According to PET-OMat-S+D3(BJ) (machine-learned potential), MoSeTe (space group R3m) (-2.4% biaxial strain in the (0001) plane) has a cell volume per atom of 21.0 Å³/atom.
At the PBEsol level, Sr2TiSnO6 (space group P4/mmm) shows a formation enthalpy of -2.79 eV per atom.
At the PBE level, NbHg intermetallic (space group Pmma) (remark: doubtful: it includes the strain energy of another functional's geometry) shows a formation enthalpy of 0.27 eV per atom.
According to SevenNet-l3i5 (machine-learned potential), KO6SeTe (space group Imma) has a cell volume per atom of 14.4 Å³/atom.
According to GW (G0W0 from PBE), 2H-LiNbS2 (space group P63/mmc) (at 8 GPa) has a calculated electronic band gap of 1.07 eV.
At the PET-MAD-S 1.6 (machine-learned potential) level, rutile GeO2 (space group P42/mnm) (+2.25% shear strain between [100] and [001]) shows a frequency of the lowest Γ-point optical mode (negative values denote imaginary frequencies) of 167.8 cm^-1.
At the PET-OMat-S (machine-learned potential) level, InP (indium phosphide) (-1% biaxial strain in the (001) plane) shows a strain energy of 1.409 meV atom⁻¹ and an average of the two in-plane principal stresses (tension taken as positive) of -0.847 GPa.
When unstrained MnO3Ti (R-3) is measured, the ordered moment is 4.529 μB (for Mn, 5 K, neutron powder diffraction). According to WC, pyrophanite (MnO3Ti) (on the lattice of ZnTiO3) has a largest atomic spin magnetic moment of 4.324 Bohr magnetons.
At the PET-OMat-S (machine-learned potential) level, CsPt2Se3 (space group R-3m) (+2% biaxial strain in the (10-10) plane) shows a cell volume per atom of 30.8 Å³/atom.
According to PBEsol, BaPd2P2 (barium palladium phosphide) (space group I4/mmm) (started as I4/mmm) has a volumetric mass density of 7.475 g/cc, a nearest-neighbor distance averaged over all atoms of 2.589 Å, a unit cell dimension a of 4.322 Å, a lattice constant c of 9.804 Å and a shortest Pd–X distance (X any atom) of 2.517 Å.
At the r2SCAN+D3(BJ) level, a nanosheet of BrNZn2 (remark: doubtful) shows an IP of 4.36 eV.
Experimentally, unstrained Mn3AlC (Pm-3m) has a saturation moment per atom of 0.726 μB (powder, 77 K, Faraday balance). According to revPBE, Mn3AlC (manganese aluminum carbide) (space group Pm-3m) (-2.4% uniaxial strain along [110], other dimensions held) has a magnetic moment per atom of 0.76 Bohr magnetons per atom.
According to SevenNet-l3i5 (machine-learned potential), a sheet of HfO2 has an average in-plane Young's modulus of the sheet of 141.8 N/m.
According to GFN1-xTB (tight binding), LiAg7 intermetallic (space group Fm-3m) (-1.6% uniaxial strain along [110]) has a strain energy of 0.880 meV atom⁻¹ and a longitudinal stress in uniaxial tension (+) or compression (−) of -1.126 GPa.
At the PBE level, CoCuSn2 intermetallic (space group Pmn21) shows a density of electronic states g(E) within roughly 0.2 eV on either side of the Fermi level of 0.498 states/eV per atom.
At the PBEsol level, RuIr4Co3 intermetallic (space group P2) (+6.75% shear strain between [001] and [010]) (remark: doubtful) shows a magnetic moment per atom of 0.42 Bohr magnetons per atom.
According to PBE, Pb3Ti2SnO9 (lead titanium tin oxide) (space group Cm) has a calculated direct band gap of 2.538 eV.
At the SevenNet-0 (machine-learned potential) level, As2GeSTe3 (space group Imm2) (remark: doubtful: it relaxed to a cell whose proportions differ from the given one's by over 8%) shows a frequency of the lowest Γ-point optical mode (negative values denote imaginary frequencies) of -105.2 cm^-1.
According to PBE, TaMo3N2 (tantalum molybdenum nitride) (space group C2/m) has a cell volume per atom of 12.5 Å³/atom.
At the r²SCAN level, Hf2NbTi2C5 (space group Imm2) shows a density of electronic states g(E) within roughly 0.2 eV on either side of the Fermi level of 0.194 states/eV per atom.
According to GLLB-SC, ordered Sn0.25Si0.75O2 (space group P3) (at 1.5 GPa) has a hole effective mass mh* harmonically averaged over directions of 2.689 m0.
At the GFN1-xTB (tight binding) level, GeSi11 (space group Cm) (remark: without LO-TO splitting) shows a highest Γ-point phonon frequency of 442 cm^-1.
According to r²SCAN, GeC (space group Pm) (+2% uniaxial strain along [100], other dimensions held) has a nearest-neighbor distance averaged over all atoms of 1.803 Å, a smallest first-neighbour distance of carbon of 1.497 Å and a maximum first-shell bond length around carbon of 1.994 Å.
According to PW91, LuIn2Si (lutetium indium silicide) (space group P4/mmm) has an elastic stiffness coefficient c33 of 84.50 GPa, an elastic stiffness coefficient c44 of 24.50 GPa, a Voigt-Reuss-Hill Poisson ratio ν_VRH of 0.327, a longitudinal sound velocity vl (polycrystalline) of 3.465 km s⁻¹, a polycrystalline shear wave velocity of 1.756 km s⁻¹ and a Debye temperature derived from elastic moduli of 208.6 K.
At the r2SCAN+D3(BJ) level, CdGa2As2 (space group Cmmm) shows a density of electronic states g(E) within roughly 0.2 eV on either side of the Fermi level of 0.360 states/eV per atom.
According to r²SCAN, Ge2Se3Sn (space group I4/mmm) (remark: doubtful: it includes the strain energy of another functional's geometry) has a formation enthalpy of -0.21 eV per atom.
According to PBE0, ZrPtSi (space group F-43m) has a calculated direct band gap of 3.276 eV.
According to GW (G0W0 from PBE), Mg2AlTaO6 (magnesium aluminum tantalum oxide) (space group P4/mmm) has a calculated direct band gap of 3.922 eV.
At the PBEsol level, Li3Ga intermetallic (space group Fm-3m) (remark: doubtful) shows a cell volume per atom of 15.5 Å³/atom.
According to PET-OMat-S (machine-learned potential), HfMoN2 (hafnium molybdenum nitride) (space group Imm2) (-1.5% uniaxial strain along [100], other dimensions held) has a strain energy of 3.421 meV atom⁻¹ and a longitudinal stress in uniaxial tension (+) or compression (−) of -6.610 GPa.
According to PBE, ordered Ta0.25Nb0.75C (space group Cmmm) (on the lattice of TaNb3N4) has a density of electronic states g(E) within roughly 0.2 eV on either side of the Fermi level of 0.331 states/eV per atom.
At the HSE06@PBE level, HfO8SiZr2 (space group C2/m) (-3% uniaxial strain along [100], other dimensions held) shows a calculated electronic band gap of 4.51 eV.